DFT results

At the DFT (PBE) level, trigonal magnesium cadmium zinc oxide Mg2CdZnO4 [P3m1, trigonal] (ordering with P3m1 symmetry, 20% of pairs unlike) shows an energy per atom referenced to the P3m1-ordered phase with 40% unlike pairs of 3.698 meV/atom.
At the RPBE level, NiAs-type IrSn shows a volume per atom of 20.2 Å3/atom. When it is measured, the volume is 19.05 Å³/atom (diffraction).
At the DFT (PBE) level, thortveitite-type In2Si2O7 shows a lattice constant a of 6.720 Å, a b lattice parameter of 8.753 Å, a unit-cell edge length c of 4.765 Å, a ρ of 4.835 g/cm³, an average nearest-neighbor distance ⟨d_NN⟩ of 1.733 Å and a lattice angle β of the conventional cell of 102.9 °. Experiment gives In2Si2O7 (C2/m) a = 6.626, b = 8.604, c = 4.707 Å (single crystal, 300 K, single-crystal X-ray diffraction, on the paper's own axes) and a density of 5112 kg/m³.
At the DFT (PBEsol) level, monoclinic Ag5Cl4Br [C2/m, monoclinic] (biaxial ε_∥ = +3%, (001) plane) shows a lattice constant a of 13.24 Å, a b lattice parameter of 4.010 Å, a unit-cell edge length c of 9.094 Å, a ρ of 6.019 g/cm³, an average nearest-neighbor distance ⟨d_NN⟩ of 2.680 Å and a min. Br–1NN distance of 2.750 Å.
According to DFT-LDA, anatase-type SnO2 (ε_[001] = +3%, uniaxial) (remark: without LO-TO splitting) has a highest Γ-point phonon frequency of 757 cm-1. Experimentally, unstrained SnO2 (rutile, P42/mnm) has a highest zone-centre phonon of 776 cm⁻¹ (single crystal, B2g, Raman).
At the DFT (PBEsol) level, In2GaAlN4 [Pm] (+1% uniaxial strain along [001]) shows a volume per atom of 13.2 Å3/atom.
At the DFT (PBEsol) level, NbTiIr4 [F-43m] shows a volume per atom of 15.7 Å3/atom.
According to DFT (PBEsol), Cd6S5Se [P3m1] (-0.8% biaxial strain in the (10-10) plane) has a conduction-band effective mass of 0.11 m_e.
At the GLLB-SC level, hexagonal silver bismuth oxide AgBiO2 [P6_3/mmc, hexagonal] shows a calculated smallest direct gap of 3.009 eV.
According to DFT (PBEsol), rhombohedral sodium tantalum niobium oxide Na2TaNbO6 [R3, rhombohedral] has a stiffness matrix element C33 of 220.6 GPa and a stiffness matrix element C44 of 51.82 GPa.
At the MACE-MPA-0 (machine-learned potential) level, SrCaAl2O6 [P4/mmm] (+1.5% uniaxial strain along [001], other dimensions held) shows an E(ε) − E(0) of 1.700 meV/atom and an axial stress under uniaxial loading (tensile positive) of 3.157 GPa.
At the AM05 level, tetragonal yttrium aluminum nitride YAlN2 [P4/mmm, tetragonal] shows a formation energy from the elements of -1.03 eV/atom.
At the DFT (PBEsol) level, tetragonal intermetallic Na3Ag2 [P4/mmm, tetragonal] (2 GPa) shows a volume per atom of 21.9 Å3/atom.
At the GW (G0W0@PBE) level, tetragonal zirconium oxide ZrO2 [P4_2/nmc, tetragonal] shows a calculated E_gap of 5.51 eV. In the lab, it shows a band gap of 5.8 eV (tetragonal).
According to r2SCAN meta-GGA, hexagonal intermetallic PtAu [P-6m2, hexagonal] has a longitudinal sound velocity v_l (polycrystalline) of 3.709 km s⁻¹, a speed of sound (shear waves, polycrystal) of 1.576 km s⁻¹ and a θ_D from the mean sound velocity of 208.7 K.
At the DFT (PBEsol) level, a nanosheet of nickel oxide NiO (lattice fixed to that of SnO) shows an average nearest-neighbor distance ⟨d_NN⟩ of 1.781 Å, a thickness t measured between outermost atomic centres of 1.539 Å and a Ni-site bond length averaged over the 3 nearest neighbours of 1.798 Å.
At the PET-MAD-S 1.6 (machine-learned potential) level, orthorhombic Y4Al4Ge3Si [Amm2, orthorhombic] (+3% biaxial strain parallel to (001), zero out-of-plane strain) shows an E(ε) − E(0) of 21.34 meV/atom and a mean in-plane stress (negative in compression) of 5.302 GPa.
According to DFT (PBEsol), orthorhombic bismuth selenide Bi2Se3 [Pnma, orthorhombic] (3 GPa) (remark: doubtful) has a hole effective mass m_h* harmonically averaged over directions of 0.333 m_e. In experiments on Bi2Se3 (R-3m) at ambient pressure, the hole mass is 0.12 m_e.
At the DFT-LDA level, FeNiP2I2 [Pm] (at 6 GPa) shows a volume per atom of 17.3 Å3/atom.
According to PET-OMat-S (machine-learned potential), tetragonal intermetallic TiTaRu2 [P4/mmm, tetragonal] (remark: without LO-TO splitting) has a highest Γ-point phonon frequency of 272 cm-1.
At the PET-OMat-S (machine-learned potential) level, monoclinic TiNiGeSi [Pm, monoclinic] (+3% strain along [100], no Poisson relaxation) shows an E(ε) − E(0) of 8.262 meV/atom and an axial stress under uniaxial loading (tensile positive) of 5.934 GPa.
At the SevenNet-l3i5 (machine-learned potential) level, hexagonal scandium indium gallium oxide Sc2InGaO6 [P-6m2, hexagonal] shows a volume per atom of 12.4 Å3/atom.
According to DFT (PBEsol), orthorhombic SiGe [Pmma, orthorhombic] (biaxial ε_∥ = +1%, (001) plane) has an E(ε) − E(0) of 1.964 meV/atom and a mean in-plane stress (negative in compression) of 1.445 GPa.
At the PBE+D3(BJ) level, trigonal TlGaSSe [P3m1, trigonal] (biaxial ε_∥ = +0.75%, (0001) plane) shows an out-of-plane strain ε_⊥ for the (0001) orientation of -0.527 %.